Simulation summary

r2SCAN+D4 predicts that Bi2Sb2SSeTe4 (space group Cm) (+1% uniaxial strain along [001]) has a calculated bandgap of 0.59 eV. SCAN0 predicts that SiC (space group Imm2) has a calculated bandgap of 1.93 eV. As measured, SiC (6H, P63mc) has a band gap of 3.0 eV (300 K, indirect). SCAN+rVV10 predicts that CsPbBr3 (space group I4/mcm) (+1.6% biaxial strain in the (110) plane, other dimensions held) has a calculated bandgap of 2.15 eV. DFT (LDA) predicts that ZrRhPdAu (space group Pmmm) (+0.8% uniaxial strain along [010]) has a calculated bandgap of 0.00 eV. hybrid DFT (HSE06) predicts that CaAu4P2 (space group R-3m) has a calculated bandgap of 0.00 eV. PBE0-1/3 predicts that MgInAlTe4 (space group I-4) (+2% uniaxial strain along [100], other dimensions held) has a calculated bandgap of 3.40 eV. revM06 gives GaAl2N3 (space group Imm2) (at 12 GPa) a calculated bandgap of 6.38 eV. In the lab, GaAl2N3 (alloy, P63mc) shows a band gap of 4.87 eV (film, optical transmittance and reflectance). DFT (LDA) gives Ge2TeSe4S2 (space group C2) (-2% uniaxial strain along [010]) a calculated bandgap of 0.00 eV. hybrid DFT (HSE06) gives Ag3VTe4 (space group P-43m) a calculated bandgap of 1.28 eV. LAK predicts that Zr2N2O (space group I4/mmm) (-0.8% biaxial strain in the (001) plane) has a calculated bandgap of 2.28 eV. DFT (LDA) predicts that PbSi5C4Ge2 (space group P3m1) has a calculated bandgap of 0.00 eV. DD-r2SCANH predicts that MgCd3Zn2Se6 (space group P3m1) (+1.6% biaxial strain in the (11-20) plane) has a calculated bandgap of 2.13 eV.